Compound	Symmetry	System	measured	Theory	Remark	Result
WTiV2O8	Pm	+3.6% shear strain between [010] and [001]	-	DFT (PBE)	-	mean distance to the nearest neighbour 1.918 Å; shortest distance from W to its first shell of neighbours 1.893 Å; longest distance from W to its first shell of neighbours 2.021 Å
FeCo$_{2}$Pd	C2/m, monoclinic	-	-	DFT (PBEsol)	-	lattice constant a 4.990 Å; lattice constant b 8.416 Å; lattice constant c 2.513 Å; density 9.674 g/cm³; mean distance to the nearest neighbour 2.495 Å; β of the conventional cell 114.3 °
Ba$_{2}$CaMoO$_{6}$	Fm-3m, cubic	P = 3 GPa	Ba2CaMoO6 (Fm-3m) at ambient pressure: volume 14.71 Å³/atom (diffraction)	DFT (PBEsol)	-	volume 14 Å³ per atom
CdMnSe$_{2}$	R-3m, rhombohedral	-	-	DFT (PBE)	-	density of states within about 0.4 eV of the Fermi level 0.147 states/eV per atom; largest spin moment on one atom 4.255 μB
FePtPdNi	Pmmm	+2% uniaxial strain along [001]	-	EAM (force field)	-	energy relative to the unstrained cell 1.425 meV/atom; uniaxial stress, positive in tension 1.727 GPa
RuCoNiSi$_{6}$	P3m1, trigonal	-	-	DFT (PBEsol)	-	volume 13 Å³ per atom
Ga$_{2}$Al$_{2}$PAs$_{3}$	P-4m2, tetragonal	+1% (001) biaxial strain, out-of-plane dimension fixed	-	DFT (PBEsol)	-	hole mass (harmonic mean over directions) 0.175 m_e; energy relative to the unstrained cell 2.293 meV/atom; mean in-plane stress, positive in tension 1.622 GPa
InNbS4	R-3m	-	-	DFT (PBEsol)	-	volume 20 Å³ per atom
In2AlBi3	P3m1	-	-	DFT (PBEsol)	doubtful	density of states within about 0.2 eV of the Fermi level 0.063 states/eV per atom
tetragonal lithium indium oxide	-	(001)-plane biaxial strain: +3%	unstrained LiInO2 (tetragonal, I41/amd): band gap 4.0 eV (powder, UV-vis diffuse reflectance)	HSE06@PBE	-	theoretical band gap 3.3 eV
BaPbZr2O6	Cm	-2.25% biaxial strain in the (100) plane	-	DFT (PBEsol)	doubtful	hole mass (harmonic mean over directions) 1.617 m_e
CuAu-I ordered InGaAs2	P-4m2	-	-	DFT (PBE)	-	volume 27 Å³ per atom
CuCo2Ni	Pmm2	-	-	DFT (PBE)	-	theoretical band gap 0.0 eV
orthorhombic BaCl2	Pnma	-	volume 29.24 Å³/atom (diffraction)	AM05	-	volume 29 Å³ per atom
Ni2TeCS2	P21	-1% biaxial strain in the (001) plane	-	PET-OMat-S (machine-learned potential)	-	volume 16 Å³ per atom
AuMnS$_{2}$	R-3m, rhombohedral	-	-	DFT-LDA	-	density of states within about 0.4 eV of the Fermi level 0.386 states/eV per atom; largest spin moment on one atom 1.900 μB
Co3Pd	P-3m1	-1.5% uniaxial strain along [0001]	-	DFT (PBEsol)	-	largest spin moment on one atom 1.919 μB; energy relative to the unstrained cell 2.863 meV/atom; uniaxial stress, positive in tension -5.138 GPa
half-Heusler MnPtSn	-	-	saturation moment per atom 1.17 μB (ground state)	DFT (PBEsol)	-	net magnetic moment 1.2 μB per atom
Nb2Zr2N3	I4/mmm	-	-	DFT (PBE)	-	lattice constant a 4.535 Å; lattice constant c 8.771 Å; density 7.553 g/cm³; mean distance to the nearest neighbour 2.184 Å; shortest distance from Zr to its first shell of neighbours 2.173 Å; longest distance from Zr to its first shell of neighbours 2.268 Å
Sr2HfSnO6	I4/m	-	-	DFT-LDA	-	volume 13 Å³ per atom
spinel manganese chromite	-	-	volume 10.72 Å³/atom (diffraction)	DFT (PBE)	-	volume 11 Å³ per atom
HfZrTi2O8	Pm	+3% uniaxial strain along [010]	-	MACE-MPA-0 (machine-learned potential)	-	volume 11 Å³ per atom
YSc$_{2}$Al$_{3}$N$_{6}$	Amm2, orthorhombic	-	-	PET-OMAD-S+D3(BJ) (machine-learned potential)	-	volume 10 Å³ per atom
Al$_{3}$CoN	R3m, rhombohedral	-	-	DFT (PBE)	-	volume 13 Å³ per atom
LiTl$_{2}$Bi$_{3}$Se$_{6}$	C2/m, monoclinic	(010)-plane biaxial strain: -0.75%	-	HSE06@PBE	-	theoretical smallest direct gap 1.074 eV
γ-magnesium orthosilicate	-	[001]–[110] shear strain: +3.6%	unstrained Mg2SiO4 (forsterite, Pnma): band gap 8.7 eV (300 K, normal-incidence specular reflectance)	DFT (PBEsol)	-	theoretical smallest direct gap 4.587 eV
Co$_{2}$NiSi$_{6}$	P-3m1, trigonal	P = 2 GPa	-	GFN1-xTB (tight binding)	-	volume 14 Å³ per atom
Hg$_{4}$CBr$_{4}$	I4/mmm, tetragonal	-	-	DFT-LDA	-	theoretical band gap 0.0 eV
BiInGa2O6	R-3	R-3 order with 100% unlike pairs	-	DFT (r2SCAN)	doubtful: it includes the strain energy of another functional's geometry	energy relative to the R3 order 8.358 meV/atom
epsilon-tantalum nitride	P-62m, hexagonal	(0001)-plane biaxial strain: +3%	-	DFT (PBEsol)	doubtful: the k-mesh, or the interpolation on it, may be too coarse	density of states within about 0.2 eV of the Fermi level 0.101 states/eV per atom
Ba3Ti2SnO9	Pmm2	-	-	DFT (PBEsol)	-	formation energy -3.0 eV per atom
NaCl-type scandium bismuthide	-	-	-	DFT (r2SCAN)	-	volume 27 Å³ per atom